DFT results

ZnO (space group F-43m); r²SCAN+rVV10; volume 11.7 Å³/atom; vs observed: ZnO (P63mc): volume = 11.80 Å³/atom (diffraction)
Mg9W12(OH)2S24Br16 (space group P3); DFT (r2SCAN); volume 22.3 Å³/atom
LiGdSn (space group P63mc); DFT (r2SCAN); volume 23.8 Å³/atom
V2WCo3GaGe2 (space group Imm2); DFT (r2SCAN); volume 14.0 Å³/atom
sodium cuprate(III) (NaCuO2) (space group Cmcm, No. 63); r²SCAN+U; volume 12.9 Å³/atom; vs observed: NaCuO2 (C2/m): volume = 11.45 Å³/atom (diffraction)
NbReO6 (space group R3m); HSEsol; volume 13.9 Å³/atom
tin arsenide Sn5As6 (space group C2/m, No. 12); DFT (r2SCAN); volume 26.4 Å³/atom
double perovskite Sr2ZnIrO6 (space group P2_1/c, No. 14); DFT (r2SCAN); volume 12.4 Å³/atom